DFT results

At the r2SCAN, corrected for spin-orbit coupling level, post-perovskite CaPtO₃ shows an E_f of -1.81 eV/atom.
According to LC-ωPBE, CsCuZrS3 (space group Cmcm) (on the r2SCAN structure) has a calculated Eg of 6.13 eV. Experimentally, CsCuZrS3 (Cmcm) has a band gap of 1.42 eV (diffuse reflectance).
At the HSEsol level, Heusler Ni₂HfAl shows a lattice parameter a of 6.003 Å. Experiment gives it a = 6.08 Å.
According to r2SCAN meta-GGA, rock-salt TmAs (space group Fm-3m) has a mean atomic volume of 23.4 Å3/atom. When TmAs (Fm-3m) is measured, the volume is 23.28 Å³/atom (diffraction).
According to r2SCAN+U, CePO4 (space group P21/c) has a calculated Eg (direct) of 1.93 eV.
According to OFR2, pseudo-hollandite TlCr₅Se₈ has an E_f of -0.67 eV/atom.
According to DFT-LDA, monoclinic Ga₂Se₃ has a mean atomic volume of 23.5 Å3/atom. In experiments on it, the volume is 24.56 Å³/atom (diffraction).
According to r2SCAN+rVV10, corrected for spin-orbit coupling, ZnWO4 (space group P2/c) has a calculated Eg of 3.25 eV.
At the vdW-DF-cx level, C14 TiCr2 (space group P63/mmc) shows a spin magnetic moment of Ti of 0.00 μB and a spin magnetic moment of Cr of 0.00 μB.
At the HSE06 hybrid DFT level, SnGeS3 (space group P21/c) shows a lattice parameter a of 7.928 Å, a lattice parameter b of 10.806 Å, a c of 6.852 Å and an interaxial angle β of 105.58 °. When it is measured, b = 10.22, c = 6.873 Å (on the paper's own axes).
At the rVV10 level, zircon GdVO₄ shows a calculated Eg (direct) of 2.84 eV.
According to PBE+D3, B2 HfCo (space group Pm-3m) has a mean atomic volume of 15.4 Å3/atom. In the lab, HfCo (Pm-3m) shows a volume of 15.84 Å³/atom (diffraction).
According to r2SCAN0, MnGeP₂ chalcopyrite has a calculated Eg of 2.90 eV.
At the r2SCAN+rVV10 level, chalcopyrite CuInTe₂ shows a bulk modulus B of 52 GPa. When it is measured, the bulk modulus is 45.4 GPa (chalcopyrite).
At the r2SCAN+D4 level, Ru2TiSi (space group Fm-3m) shows a lattice parameter a of 5.948 Å. As measured, Ru2TiSi (Fm-3m) has a = 5.96 Å (L2_1, powder, XRD Rietveld refinement).
At the r2SCAN0 level, orthorhombic ZnSb shows a calculated Eg (direct) of 1.73 eV.